Simulation summary

GLLB-SC run on MgCd2ZnTe4 (magnesium cadmium zinc telluride) (Cm), +1.5% shear deformation between [100] and [010] finished: electron effective mass = 0.12 mₑ
SevenNet-l3i5 (machine-learned potential) run on MgPb2S2Se (P-3m1), +3% isotropic strain within the (0001) plane (remark: without LO-TO splitting) finished: maximum zone-center phonon frequency (no LO-TO splitting) = 224 cm-1
DFT (PBEsol) run on rock salt LaSe, at 3 GPa finished: density of electronic states g(E) within roughly 0.2 eV on either side of the Fermi level = 0.557 states/eV per atom, average band velocity magnitude at E_F = 7.281 10⁵ m/s
DFT (PBEsol) run on HfVSi (hafnium vanadium silicide) (F-43m) finished: net magnetic moment μ = 1.2 μB per atom
DFT (PBE) run on MgNi2P (magnesium nickel phosphide) (Pnma) finished: highest spin moment of any atom = 0.000 Bohr magnetons
DFT (PBE) run on BeCd2S2Se (Imm2) finished: hole eff. mass (directional harmonic avg.) = 0.336 mₑ
DFT-LDA run on WO2F2 (Pmc2_1), +2% (100) biaxial strain, out-of-plane dimension fixed finished: hole eff. mass (directional harmonic avg.) = 1.716 mₑ, E_strain = 9.780 meV per atom, mean in-plane normal stress in the tension-positive convention = 3.870 GPa
PET-OMAD-S (machine-learned potential) run on bcc Rb, +2% uniaxial strain parallel to [001] finished: atomic volume = 85 Å^3/atom [measured: unstrained Rb (Im-3m): volume = 88.37 Å³/atom (77 K, diffraction)]
DFT (PBEsol) run on HfZr2O6 (Immm), at 4.5 GPa finished: electron effective mass = 0.78 mₑ
optB88-vdW run on Ti4S2Se3Te3 (P3m1) (remark: doubtful: it includes the strain energy of another functional's geometry) finished: enthalpy of formation = -1.0 eV atom⁻¹
HSE03 run on ScLaGeI2, isolated sheet (remark: doubtful) finished: ionization energy = 4.8 eV
DFT (PBEsol) run on NaLi2Sc3N3Cl3 (Cm), +1.2% biaxial strain in the (010) plane (remark: doubtful) finished: hole eff. mass (directional harmonic avg.) = 4.256 mₑ
r2SCAN+D3(BJ) run on Re2Mo2SSe7 (P3m1) finished: a-axis lattice constant = 3.294 Å, c lattice constant = 25.48 Å, mass density = 7.973 g/cm3, average nearest-neighbour interatomic distance = 2.499 Å, shortest Re–X distance (X in the first shell) = 2.498 Å, distance from Re to its farthest first-shell neighbor = 2.522 Å
DFT (PBEsol) run on Sr3Fe2O5 (strontium iron oxide) (Immm), -1% isotropic strain within the (001) plane (remark: doubtful) finished: net magnetic moment μ = 0.5 μB per atom
optB88-vdW run on Pt-Cu-Al compound PtCu2Al (R3m) finished: atomic volume = 14 Å^3/atom
DFT (PBE) run on GeSi7C8 (R3m) finished: computed electronic band gap = 1.4 eV